First-principles data

Calculations on a nanosheet of InAlO₃ (indium aluminum oxide) (lattice fixed to that of GaAlO₃) with GGA-PBEsol (remark: doubtful) yield a conduction band minimum below the vacuum level of 7.59 eV.

Calculations on BiGaSb₂Te₆ (space group R3m, #160) with rev-vdW-DF2 yield an E_f of -0.15 eV per atom.

With RPBE, we obtain for SrAl₂ZrO₆ (strontium aluminum zirconium oxide) (space group P4/mmm, #123) (remark: doubtful: it includes the strain energy of another functional's geometry) an E_f of -2.64 eV per atom.

Measurements on LaOF (R-3m) find a formation enthalpy of -1211 kJ/mol (powder, 298 K, oxide melt drop solution calorimetry). Calculations on LaOF (space group P4/nmm) with GGA-PBEsol yield an E_f of -3.81 eV per atom.

With PET-OMAD-S+D3(BJ) (machine-learned potential), we obtain for Hf3ZrO8 (space group C2/m) (-3% biaxial strain in the (001) plane) a mean atomic volume of 12.0 Å^3/atom.

With PW91, we obtain for LiRu₃Si₂ (lithium ruthenium silicide) (space group P6/mmm, #191) a net magnetization of 0.23 μ_B/atom.

As measured, GeSe (Pnma) has a volume of 22.57 Å³/atom (diffraction). With LDA, we obtain for cubic GeSe a mean atomic volume of 20.9 Å^3/atom.

With GGA-PBEsol, we obtain for Hf₂ZrO₆ (hafnium zirconium oxide) (space group I4/mmm, #139) (under 4 GPa) an electron effective mass m* of 0.87 m₀.

Calculations on Mg3Sb2As2P2 (space group Cmm2) (+1% uniaxial strain along [010], other dimensions held) with r²SCAN yield an average nearest-neighbor distance ⟨d_NN⟩ of 2.659 Å, a min. As–1NN distance of 2.687 Å and a maximum first-shell As–neighbour separation r_max of 2.811 Å.

With GGA-PBEsol, we obtain for zinc-blende InSb (space group F-43m) (+1% biaxial strain in the (111) plane) a strain energy of 1.451 meV per atom and a mean biaxial stress (tension positive) of 0.833 GPa.

With LDA, we obtain for Zn₄SSeTe₂ (space group P3m1, #156) (remark: doubtful: it includes the strain energy of another functional's geometry) an E_f of -0.52 eV per atom.

Calculations on Au₂Bi₂SnSb (gold bismuth tin antimonide) (space group Pmm2, #25) with PW91 yield a calculated electronic band gap of 0.00 eV.

Calculations on GeSi₅ (space group P3m1, #156) (under 2 GPa) with HSE06@PBE yield a calculated lowest direct band-gap energy E_dir of 1.922 eV.

Calculations on HgCd₂S₂Se (space group P3m1, #156) with MACE-MPA-0 (machine-learned potential) yield a lowest optical phonon frequency at Γ (imaginary shown as negative) of 25.13 cm-1.

Calculations on ScTaO₄ (scandium tantalum oxide) (space group P4̄m2, #115) (under 9 GPa) with PET-OMat-S (machine-learned potential) yield a mean atomic volume of 10.3 Å^3/atom.

Calculations on ordered Si₀.₃₇₅Ge₀.₆₂₅ (space group Pmm2, #25) (biaxially strained by +1.5% in the (100) plane) with PET-OMat-S (machine-learned potential) yield a mean atomic volume of 22.9 Å^3/atom.